{"compound": "LiNi₂P₂O₈", "space_group": "Amm2, orthorhombic", "method": "r2SCAN meta-GGA", "magnetic moment per atom [μB per atom]": 0.28}
{"compound": "MgTeS3O12", "space_group": "R3", "method": "r2SCAN meta-GGA", "cell volume per atom [Å³ per atom]": 15.3}
{"compound": "BaMn2Ni2As3", "space_group": "Cmc21", "method": "r2SCAN meta-GGA", "density [g/cm³]": 6.41, "E_compound − E_competing phases [meV/atom]": 146, "E_coh [eV per atom]": 3.89, "electronic DOS g(EF) [per eV per atom]": 0.45}
{"compound": "GaCr₄MoSi₂", "space_group": "I4/mcm, tetragonal", "method": "r2SCAN meta-GGA", "ΔHf [eV per atom]": -0.12}
{"compound": "SnCo₂Se₃S", "space_group": "Cm, monoclinic", "method": "r2SCAN meta-GGA", "magnetic moment per atom [μB per atom]": 0.00}
{"compound": "Ta4TeBr", "space_group": "P4mm", "method": "r2SCAN+rVV10", "calculated bandgap [eV]": 0.00}
{"compound": "silver chromium diselenide", "space_group": "R3m, rhombohedral", "method": "DFT (PBE)", "magnetic moment per atom [μB per atom]": 0.00, "experiment": "saturation moment per atom = 0.7 μB (hexagonal delafossite-type, polar R3m, single crystal, in a saturating field, pulsed-field magnetization)"}
{"compound": "KFeN2", "space_group": "C2/c", "method": "r2SCAN meta-GGA", "ΔHf [eV per atom]": -0.07}